Calculated properties

α-Ti [P63/mmc], +1.5% uniaxial strain along [1-100]; r2SCAN meta-GGA; average volume per atom 17.4 Å^3/atom [measured: unstrained Ti (P63/mmc): volume = 17.64 Å³/atom (diffraction)]